First-principles data

As measured, CsCl (Pm-3m) at ambient pressure has a volume of 34.84 Å³/atom (diffraction). Calculations on α-CsCl (pressurized to 3 GPa) with GGA-PBEsol yield a volume of 30.0 Å³ per atom.
In experiments on Zn (P63/mmc), the volume is 15.21 Å³/atom (diffraction). With PET-OMAD-S (machine-learned potential), we obtain for hexagonal close-packed Zn a volume of 14.2 Å³ per atom.
Calculations on Rb3NaBr4 in Pm-3m with PET-OMAD-S (machine-learned potential) yield a volume of 37.4 Å³ per atom.
With GGA-PBEsol, we obtain for hexagonal TaWMoP$_3$ in P-6, no. 174 a volume of 14.6 Å³ per atom.
When TiCu2Al (Fm-3m) is measured, the volume is 13.66 Å³/atom (diffraction). Calculations on TiCu2Al in Fm-3m with LDA yield a volume of 12.8 Å³ per atom.
In experiments on MoP (P-6m2) at ambient pressure, the volume is 14.35 Å³/atom (diffraction). With AM05, we obtain for WC-type MoP (pressurized to 4 GPa) a volume of 13.8 Å³ per atom.
Calculations on TiTaMo2 in P4mm with AM05 yield a volume of 15.9 Å³ per atom.
With PET-OMat-S+D3(BJ) (machine-learned potential), we obtain for Al2PAs in P3m1 (+2.4% biaxial strain in the (11-20) plane) a volume of 22.2 Å³ per atom.